| formula | space group | functional | calculated E_gap with SO coupling [eV] | experiment |
|---|---|---|---|---|
| rhombohedral Cs2CoPu3O12 | R-3m | DFT (r2SCAN) | 0.11 | - |
| hexagonal YbAgGe | P-62m | DFT (r2SCAN) | 0.00 | band gap 0 eV (ZrNiAl type, a metal, no gap) |
| PbTiSbO6 | P-31c | DFT (r2SCAN) | 0.00 | - |
| Ca2Pd5Sn | I4mm | hybrid DFT (HSE06) | 0.00 | - |
| tetragonal Sr2PdAu3As4 | P-4m2 | DFT (r2SCAN) | 0.00 | - |
| tetragonal AcRu2Si2 | I4/mmm | DFT (r2SCAN) | 0.00 | - |
| orthorhombic ScPtGaAl | Cmc21 | DFT (r2SCAN) | 0.00 | - |
| rhombohedral SrAg9Bi2 | R-3m | DFT (r2SCAN) | 0.00 | - |
| hexagonal CaAuP | P63/mmc | hybrid DFT (HSE06) | 0.00 | - |
| orthorhombic HfZrSi2 | Pmc21 | hybrid DFT (HSE06) | 0.00 | - |
| monoclinic Tl2NiI6 | C2/m | r²SCAN+U+rVV10 | 0.00 | - |
| cubic AuSbS | P213 | DFT (r2SCAN) | 0.00 | - |
| rhombohedral ScInTe2 | R-3m | hybrid DFT (HSE06) | 0.00 | - |
| V2RhAu | P4/mmm | DFT (r2SCAN) | 0.00 | - |
| orthorhombic ScAmSe3 | Cmcm | DFT (r2SCAN) | 0.00 | - |
| orthorhombic Sr4Au3Sn | Pmm2 | DFT (r2SCAN) | 0.00 | - |
| Na2UHf2Te6 | C2/m | r²SCAN+rVV10 | 0.00 | - |
| beta-MgAgSb | P4/nmm | hybrid DFT (HSE06) | 0.00 | MgAgSb (I-4c2): band gap 0.16 eV (estimate from experiment) |
| orthorhombic Y3Sb2Te | Immm | r²SCAN+rVV10 | 0.00 | - |
| rhombohedral Ca2SbS | R-3m | r²SCAN+rVV10 | 0.00 | - |
| Sn3AsTeS | P21/m | r²SCAN+rVV10 | 0.00 | - |
| cubic ScRhPtSn | F-43m | DFT (r2SCAN) | 0.00 | - |
| monoclinic La3PTe2 | C2/c | hybrid DFT (HSE06) | 0.00 | - |
| TaNb2Ga | P4/mmm | DFT (r2SCAN) | 0.00 | - |